Measurements on SiC (α, P63mc) find a hole mass of 1 m_e (weighted average). With GFN1-xTB (tight binding), we obtain for 24R-silicon carbide a directionally averaged hole effective mass (harmonic mean) of 0.882 m₀.
Calculations on GeS (Pnma) (on the lattice of GeSe) with rVV10 yield a m_e* of 0.34 m₀.
Calculations on ZrWC2 (P-6m2) (+2% biaxial strain in the (0001) plane) with PBEsol yield a lowest optical phonon frequency at Γ (imaginary shown as negative) of 130.2 cm⁻¹.
When NaBeSb (P63/mmc) is measured, the volume is 23.10 Å³/atom (diffraction). With PBEsol, we obtain for NaBeSb (P63/mmc) a volume per atom of 23 Å³ per atom.
Calculations on a 2D sheet of antimony(III) sulfide (on the lattice of Sb2Se3) with HSE06@PBE yield a calculated band gap of 1.4 eV.
Calculations on Tl3PBr6 (Fm-3m) (at 1 GPa) with PBE0@PBE yield a calculated smallest valence-to-conduction band gap at the same k-point of 1.444 eV.
With r²SCAN, we obtain for HfNb3CN3 (Amm2) a D(E) averaged from about 0.2 eV below to about 0.2 eV above E_F of 0.281 states/eV per atom.
Calculations on FeCo2Ni (Cmmm) with PBE yield a unit-cell edge length a of 4.995 Å, a length of lattice vector b of 7.136 Å, a lattice constant c of 2.488 Å, a crystal density of 8.703 g/cm³, a mean NN distance of 2.488 Å and a distance from iron to the closest atom in its first coordination shell of 2.488 Å.
With r²SCAN, we obtain for ZrGeTi2O8 (P3) (at 8 GPa) a unit-cell edge length a of 4.970 Å, a lattice constant c of 9.927 Å, a crystal density of 3.031 g/cm³, a mean NN distance of 1.769 Å and a mean Ti-site bond distance (CN = 4) of 1.789 Å.
With PET-MAD-S 1.6 (machine-learned potential), we obtain for TiVGe4 (F222) a Voigt–Reuss–Hill shear modulus of 88.03 GPa and a Hill-averaged Young's modulus of 213.1 GPa.
Calculations on ZrGeO4 (I-4m2) with PBEsol yield a crystal density of 5.068 g/cm³, a mean NN distance of 1.931 Å, a unit-cell edge length a of 3.819 Å, a lattice constant c of 10.24 Å and a mean Ge-site bond distance (CN = 6) of 1.928 Å.
Calculations on zincblende Si0.5Ge0.5 with LDA (VWN) (remark: doubtful: it includes the strain energy of another functional's geometry) yield a ΔE relative to I-4m2 of -228.2 meV/atom.
When CaF2 (Pnma) is measured, a = 6.018, b = 3.614, c = 7.023 Å (single crystal, single-crystal X-ray diffraction, on the paper's own axes). When CaF2 (cubic, Fm-3m) is measured, the density is 3.18 g/cm³ (293 K). With r²SCAN, we obtain for cotunnite-type calcium fluoride a unit-cell edge length a of 5.937 Å, a length of lattice vector b of 3.564 Å, a lattice constant c of 6.996 Å, a crystal density of 3.503 g/cm³, a mean NN distance of 2.317 Å and a min. NN distance for Ca of 2.291 Å.
Calculations on Ga2AlPAs2 (P3m1) (+2.4% uniaxial strain along [0001]) with MACE-MPA-0 (machine-learned potential) yield a total energy per atom referenced to zero strain of 4.900 meV/atom and a stress along the uniaxial loading direction (positive for tension) of 2.884 GPa.
Calculations on ordered Ga0.5Al0.5N (P3m1) (+2% biaxial strain in the (0001) plane, other dimensions held) with PBEsol yield a m_e* of 0.22 m₀.
With HSE06@PBE, we obtain for orthorhombic perovskite potassium niobium oxide (+1% uniaxial strain along [100]) a calculated band gap of 3.9 eV.
Calculations on rubidium hexafluorotitanate (P-3m1) with PET-MAD-S 1.6 (machine-learned potential) yield a Voigt–Reuss–Hill shear modulus of 17.30 GPa, a Hill-averaged Young's modulus of 43.82 GPa, an elastic tensor component C11 of 62.22 GPa, an elastic tensor component C12 of 22.23 GPa, an elastic tensor component C13 of 15.81 GPa and an elastic tensor component C33 of 51.66 GPa.
Calculations on VWSi4 (Cmmm) (+1% uniaxial strain along [100], other dimensions held) with r²SCAN yield a calculated band gap of 0.0 eV.
With MACE-MPA-0 (machine-learned potential), we obtain for HfV3O8 (Pmmm) (+3% biaxial strain in the (001) plane) a total energy per atom referenced to zero strain of 28.74 meV/atom and a half-trace of the in-plane stress tensor (compression negative) of 13.22 GPa.
With revPBE, we obtain for ScInGaN3 (P3m1) (remark: doubtful) a directionally averaged hole effective mass (harmonic mean) of 0.687 m₀.
With PBEsol, we obtain for orthorhombic YBa2Cu3O7 (-1.5% biaxial strain in the (010) plane) a calculated band gap of 0.0 eV.
When ZrFe2 (Fd-3m) is measured, the formation enthalpy is -75 kJ/mol, or -0.26 eV/atom. Calculations on C15 ZrFe2 with revPBE yield an enthalpy of formation of -0.3 eV per atom.
With r²SCAN, we obtain for AuNi3Sn4 (Pmma) a volume per atom of 18 Å³ per atom.
Calculations on MgCd2ZnTe4 (Pm) with PBEsol (remark: doubtful) yield an average electronic part of the relative permittivity of 8.377 and a long-wavelength refractive index n_∞ averaged over polarisation directions of 2.894.
With LDA, we obtain for CoNiAl (Cm) (+1% biaxial strain in the (001) plane) a calculated band gap of 0.0 eV.
With PBEsol, we obtain for Co3PtSi4 (R3) (+1.2% shear strain between [0001] and [1-100]) a D(E) averaged from about 0.2 eV below to about 0.2 eV above E_F of 0.432 states/eV per atom, a total energy per atom referenced to zero strain of 0.432 meV/atom and a shear stress σ_s of 0.990 GPa.
Calculations on Hf3Nb5C2N6 (Amm2) with r²SCAN yield a D(E) averaged from about 0.4 eV below to about 0.4 eV above E_F of 0.314 states/eV per atom.
Calculations on SnGe4SiN8 (C2/m) (-1.2% biaxial strain in the (010) plane) with PBE yield a volume per atom of 10 Å³ per atom.
With r²SCAN, we obtain for δ′-niobium mononitride (P63/mmc) (remark: without LO-TO splitting) a highest-frequency Γ mode without LO–TO splitting of 664 cm⁻¹.
Calculations on Zr2NbO6 (Immm) with SevenNet-l3i5 (machine-learned potential) yield an enthalpy of formation of -2.9 eV per atom.
Calculations on TiVSi4 (Amm2) (+1.2% biaxial strain in the (001) plane) with PBE yield a D(E) averaged from about 0.2 eV below to about 0.2 eV above E_F of 0.515 states/eV per atom.
With SevenNet-l3i5 (machine-learned potential), we obtain for CaV2O6 (C2/m) (-0.5% uniaxial strain along [001]) a total energy per atom referenced to zero strain of 0.066 meV/atom and a stress along the uniaxial loading direction (positive for tension) of -0.256 GPa.